DFT results

## RbTlUCl6 (P-31c)
HSE06 results
calculated direct band gap: 3.23 eV

## SrSiO3 (P-1)
r²SCAN+SOC results
spin splitting of the valence band: 0.00 meV
α (VB spin splitting): 0.00 eV Å
spin-orbit-induced spin splitting in the conduction band: 0.00 meV
spin-splitting coefficient α_CB: 0.00 eV Å

## KNaCd3O4 (Cm)
r²SCAN+SOC results
SOC-corrected r2SCAN band gap: 0.83 eV

## CaAl2SiO4(OH)4 (I41/a)
r²SCAN results
principal component of the electric field gradient at the calcium site: -0.128 ×10²¹ V/m²
η_Q(Ca): 0.00
Ca quadrupolar coupling constant C_Q (absolute value): 0.126 MHz
frequency of the uppermost Ca NQR line: 0.027 MHz
principal component of the electric field gradient at the aluminum site: -0.79 ×10²¹ V/m²
η_Q(Al): 0.31

## Ca3LaPt8 (R3m)
r²SCAN results
formation energy from the elements: -1.06 eV per atom

## Zn2Ni9O13 (C2/m)
r²SCAN+U results
g(E_F): 0.18 per eV per atom

## LaBiO2Br2 (P4mm)
r²SCAN+rVV10 results
electron band mass: 0.30 m_0

## IrPt (R-3m)
r²SCAN results
bulk modulus B: 316 GPa
experiment: Ir0.5Pt0.5 (fcc solid solution, Fm-3m): bulk modulus = 321 GPa (300 K, synchrotron XRD in diamond anvil cell)